Simulation summary

compound  symmetry  system  experiment  method  result
beta-PbO  Pbcm  +2.25% shear strain between [001] and [100]  unstrained PbO (P4/nmm): smallest direct gap 2.84 eV (300 K, optical absorption)  PBE+D3(BJ)  calculated smallest direct gap 2.147 eV
NaNCO  R3m, No. 160  -  a = 3.576, c = 15.1 Å, density 1.937 g/cm³ (F5_1 type)  DFT (PBEsol)  lattice constant a 3.608 Å; lattice constant c 15.10 Å; density 1.902 g/cm³; mean distance to the nearest neighbour 1.511 Å